Simulation summary

At the PET-OMat-S (machine-learned potential) level, Tl2Te5 (I4/m) shows a shear modulus (Hill average) of 10.54 GPa, a Young's modulus (Hill average) of 26.34 GPa, an elastic constant C11 of 29.02 GPa, an elastic constant C12 of 3.92 GPa, an elastic constant C13 of 14.42 GPa and an elastic constant C33 of 44.64 GPa.

According to LDA, Cd3SeTe2 (Imm2, no. 44) has a shear modulus (Hill average) of 14.75 GPa, a Young's modulus (Hill average) of 40.28 GPa, a Poisson's ratio (Hill average) of 0.365, a longitudinal speed of sound in a polycrystal of 3.429 km/s and a transverse speed of sound in a polycrystal of 1.580 km/s.

At the MACE-MPA-0+D3(BJ) (machine-learned potential) level, Sc2InAl2N5 (I4/mmm) shows a shear modulus (Hill average) of 138.9 GPa, a Young's modulus (Hill average) of 342.6 GPa, an elastic constant C11 of 424.3 GPa, an elastic constant C12 of 89.57 GPa, an elastic constant C13 of 126.6 GPa and an elastic constant C33 of 390.4 GPa.

According to PET-MAD-S 1.6 (machine-learned potential), CsKCa2P2 (cesium potassium calcium phosphide) (Pmmm, no. 47) has a shear modulus (Hill average) of 14.56 GPa and a Young's modulus (Hill average) of 37.02 GPa.

According to PBE, In3Sb2As (P3m1, no. 156) has a shear modulus (Hill average) of 19.83 GPa, a Young's modulus (Hill average) of 50.97 GPa, an elastic constant C11 of 68.95 GPa, an elastic constant C12 of 27.49 GPa, an elastic constant C13 of 21.77 GPa and an elastic constant C33 of 76.47 GPa.

At the MACE-MPA-0 (machine-learned potential) level, In5NP4 (R3m, no. 160) shows a shear modulus (Hill average) of 28.46 GPa, a Young's modulus (Hill average) of 75.36 GPa, an elastic constant C11 of 113.7 GPa, an elastic constant C12 of 50.77 GPa, an elastic constant C13 of 45.90 GPa and an elastic constant C33 of 129.6 GPa.

According to MACE-MPA-0 (machine-learned potential), MoAg intermetallic (P-6m2, no. 187) has a shear modulus (Hill average) of 25.04 GPa, a Young's modulus (Hill average) of 71.20 GPa, an elastic constant C11 of 198.4 GPa, an elastic constant C12 of 185.0 GPa, an elastic constant C13 of 86.28 GPa and an elastic constant C33 of 260.6 GPa.

At the PBEsol level, perovskite-type RbNbO3 (Amm2) shows a shear modulus (Hill average) of 51.54 GPa, a Young's modulus (Hill average) of 133.2 GPa, a Poisson's ratio (Hill average) of 0.292, a longitudinal speed of sound in a polycrystal of 5.599 km/s and a transverse speed of sound in a polycrystal of 3.035 km/s.

At the MACE-MPA-0 (machine-learned potential) level, SrCaPt3O8 (R3m) shows a shear modulus (Hill average) of 37.01 GPa, a Young's modulus (Hill average) of 100.0 GPa, an elastic constant C11 of 206.4 GPa, an elastic constant C12 of 110.7 GPa, an elastic constant C13 of 72.27 GPa and an elastic constant C33 of 131.5 GPa.

According to PBE, rock-salt GaN has a shear modulus (Hill average) of 139.3 GPa, a Young's modulus (Hill average) of 341.9 GPa, an energy relative to the wurtzite structure of 478.7 meV/atom, a Poisson's ratio (Hill average) of 0.227 and a longitudinal speed of sound in a polycrystal of 7.438 km/s. When GaN (P63mc) is measured, the shear modulus is 118 GPa, the Young's modulus is 294 GPa and the Poisson's ratio is 0.255 (isotropic average of measured elastic constants). When GaN (wurtzite, P63mc) is measured, the longitudinal speed of sound is 8 km/s.

According to MACE-MPA-0 (machine-learned potential), MnFeNi6 intermetallic (Cmmm, no. 65) has a shear modulus (Hill average) of 99.54 GPa and a Young's modulus (Hill average) of 256.1 GPa.

At the SevenNet-0 (machine-learned potential) level, Sc2GaAlO6 (scandium gallium aluminum oxide) (R3, no. 146) shows a shear modulus (Hill average) of 79.72 GPa, a Young's modulus (Hill average) of 208.1 GPa, an elastic constant C11 of 321.4 GPa, an elastic constant C12 of 156.6 GPa, an elastic constant C13 of 106.7 GPa and an elastic constant C33 of 246.1 GPa.

According to PET-OMAD-S (machine-learned potential), Hg3S2Te (P3m1, no. 156) has a shear modulus (Hill average) of 11.97 GPa, a Young's modulus (Hill average) of 33.22 GPa, an elastic constant C11 of 69.50 GPa, an elastic constant C12 of 39.76 GPa, an elastic constant C13 of 35.48 GPa and an elastic constant C33 of 85.31 GPa.

At the PBEsol level, B1 ZnO shows a shear modulus (Hill average) of 69.21 GPa, a Young's modulus (Hill average) of 184.9 GPa, a Poisson's ratio (Hill average) of 0.336, a longitudinal speed of sound in a polycrystal of 6.361 km/s, a transverse speed of sound in a polycrystal of 3.162 km/s and an elastic Debye temperature of 494.3 K. In the lab, ZnO (P63mc) shows a Young's modulus of 123.5 GPa (bulk reference value, conventional grain size), a longitudinal speed of sound of 6.4 km/s (300 K), a transverse speed of sound of 2945 m/s, or 2.945 km/s (single crystal, thickness shear mode) and a Debye temperature of 416 K. In the lab, ZnO (hexagonal, P63mc) shows a shear modulus of 45 GPa (293 K, polycrystal average from single-crystal data) and a Poisson's ratio of 0.358 (293 K, polycrystal average from single-crystal data).

According to SevenNet-0 (machine-learned potential), KNaGa2O4 (P-1) has a shear modulus (Hill average) of 48.71 GPa, a Young's modulus (Hill average) of 127.8 GPa, a highest zone-centre vibration of the computed cell of 541.9 cm⁻¹, an energy relative to the C2/m order of 2.323 meV/atom, a Poisson's ratio (Hill average) of 0.312 and a longitudinal speed of sound in a polycrystal of 6.192 km/s.

At the PET-MAD-S 1.6 (machine-learned potential) level, Sc2AgGeN4 (P-6m2) shows a shear modulus (Hill average) of 38.63 GPa, a Young's modulus (Hill average) of 106.8 GPa, an elastic constant C11 of 181.3 GPa, an elastic constant C12 of 154.1 GPa, an elastic constant C13 of 100.1 GPa and an elastic constant C33 of 292.2 GPa.